DFT (LDA) gives BaCuGe₃ in No. 42 a mean density of states in a window of roughly ±0.4 eV centred on EF of 0.239 states/eV per atom. rSCAN predicts that SrAg₂S₂ in No. 164 has a formation energy per atom of -1.06 eV/atom. DFT (r2SCAN) predicts that La₃YBi₄ in No. 65 (under +4.5% shear between [100] and [001]) has an average nearest-neighbor distance of 3.203 Å, a shortest La nearest-neighbour distance of 3.217 Å and a longest La bond length in the first coordination shell of 3.418 Å. evGW0@r²SCAN predicts that B₃N₂P in No. 44 (+1.2% (100) biaxial strain) has a calculated minimum vertical band gap of 1.724 eV. DFT (LDA) predicts that TiAu₃ in No. 221 has an atomic volume of 16.5 Å³/atom. When KNbO3 (P4mm) is measured, the volume is 12.98 Å³/atom (diffraction). PET-OMAD-S (machine-learned potential) gives potassium niobate in No. 148 an atomic volume of 15.0 Å³/atom. DFT (LDA) predicts that AuSbO2 in P21/m has a formation energy per atom of -0.94 eV/atom. DD-PBE0 predicts that CsCaH₂F in No. 123 has a calculated energy band gap of 5.64 eV. HSE03 predicts that BaHgAsH in No. 129 (-1.5% (001) biaxial strain) has a mean density of states in a window of roughly ±0.2 eV centred on EF of 0.064 states/eV per atom, a strain energy of 2.310 meV/atom and a direction-averaged in-plane stress σip (positive for tension) of -1.097 GPa. DFT (r2SCAN) predicts that Sc₂CrN₃ in No. 139 (remark: not the ground state) has a mean density of states in a window of roughly ±0.2 eV centred on EF of 0.060 states/eV per atom, a spin polarization near EF of 69.84 % and a largest local magnetic moment (spin contribution) of 2.590 μB. PET-OMAD-S (machine-learned potential) gives RuNi₂Al₃ in No. 123 (remark: without LO-TO splitting) an ω_max(Γ) of 381 1/cm. GFN1-xTB (tight binding) gives VTi₂SiC₄ in No. 156 (-1.5% axial strain in the [11-20] direction) a strain energy of 1.354 meV/atom and an applied uniaxial stress (σ > 0 for tension) of -2.522 GPa.